Calculated properties

MnSe2Zn (space group Pmc21, No. 26) / r²SCAN+rVV10 / largest atomic moment 4.22 μB / magnetisation 0.00 T / lead of parallel spins over the best other order -88 meV per magnetic atom
BaFeO3 (space group I4/mcm, No. 140) / r²SCAN+U / largest atomic moment 3.52 μB / magnetisation 0.75 T / size of the spin polarisation at Fermi level 66 %; vs measured: BaFeO3 (cubic perovskite, Pm-3m): saturation moment per atom = 0.7 μB (powder, in a saturating field, magnetisation)
F4TlV (space group P21/m, No. 11) / r²SCAN+U / largest atomic moment 1.51 μB / magnetisation 0.00 T / lead of parallel spins over the best other order -16 meV per magnetic atom
Cl6K2Mo (space group I4/mmm, No. 139) / r²SCAN+rVV10 / largest atomic moment 1.33 μB / magnetisation 0.00 T / lead of parallel spins over the best other order -11 meV per magnetic atom
YNiPt4 (space group R3m) / r2SCAN / largest atomic moment 0.89 μB / magnetisation 0.00 T / size of the spin polarisation at Fermi level 0.0 % / lead of parallel spins over the best other order -67 meV per magnetic atom
FeKS2 (space group P21/c, No. 14) / r2SCAN / largest atomic moment 3.32 μB / magnetisation 0.00 T / lead of parallel spins over the best other order -558 meV per magnetic atom; vs measured: FeKS2 (C2/c): ordered moment = 2.43 μB (for Fe, moment 13 deg from chain axis)
C38-type AlGeMn / PBE / largest atomic moment 1.97 μB / magnetisation 0.51 T / size of the spin polarisation at Fermi level 6 % / lead of parallel spins over the best other order 9 meV per magnetic atom; vs measured: ordered moment = 1.7 μB (Cu2Sb type, for Mn, M(I) site), saturation magnetisation = 0.369 T (tetragonal, single crystal, 298 K, magnetization curves)
MnNbSi (space group P-62m, No. 189) / PBE / largest atomic moment 1.79 μB / magnetisation 0.10 T / size of the spin polarisation at Fermi level 21 % / lead of parallel spins over the best other order -73 meV per magnetic atom
CsF4Mn (space group R-3, No. 148) / PBE / largest atomic moment 3.07 μB / magnetisation 0.38 T / lead of parallel spins over the best other order 5 meV per magnetic atom; vs measured: CsF4Mn (P4/n): ordered moment = 4 μB (for Mn, 2.2 K, neutron powder diffraction)
RbHgFeF6 (space group F-43m) / r²SCAN+U / largest atomic moment 4.07 μB / magnetisation 0.00 T / lead of parallel spins over the best other order -19 meV per magnetic atom
NbMn2 (space group P63/mmc) / r2SCAN / largest atomic moment 2.98 μB / magnetisation 0.00 T / size of the spin polarisation at Fermi level 0.0 %
NaNi2SbO6 (space group P312) / r²SCAN+U / largest atomic moment 1.65 μB / magnetisation 0.00 T / lead of parallel spins over the best other order -2 meV per magnetic atom
Cl2Co (space group P21/c, No. 14) / r²SCAN+rVV10 / largest atomic moment 2.60 μB / magnetisation 0.00 T; vs measured: Cl2Co (rhombohedral, R-3m): ordered moment = 3.1 μB (for Co, neutron diffraction)
YMgCo2Ni2 (space group Imm2) / r2SCAN / largest atomic moment 1.63 μB / magnetisation 0.46 T / size of the spin polarisation at Fermi level 14 % / lead of parallel spins over the best other order 33 meV per magnetic atom
F8NbRe (space group Cmmm, No. 65) / r2SCAN / largest atomic moment 1.34 μB / magnetisation 0.00 T / lead of parallel spins over the best other order -1 meV per magnetic atom
BaCuGdTe3 (space group Cmcm, No. 63) / r²SCAN+rVV10 (remark: the magnetic order is undecided) / largest atomic moment 7.01 μB / magnetisation 0.00 T / lead of parallel spins over the best other order -1 meV per magnetic atom